Computed values

Compound; Space group; Case; Method; Result; experiment
InGaN2; P3m1; neutral O interstitial, 36-atom cell, from the pure elements; PBEsol; formation energy 0.39 eV; -
B2 HfRu; Pm-3m; -; vdW-DF-cx; V/N 16.7 A^3/atom; volume 16.77 Å³/atom (diffraction)